Benchmark for C8H9BrN2O3 (P-1)

Volume
- calculated, r2SCAN+D3(BJ): 10.53 Å³/atom
- calculated, r2SCAN+D4: 10.61 Å³/atom
- calculated, rVV10: 10.48 Å³/atom
- calculated, HSE06+D3: 10.71 Å³/atom
- lab: 10.96 Å³/atom (298 K, diffraction)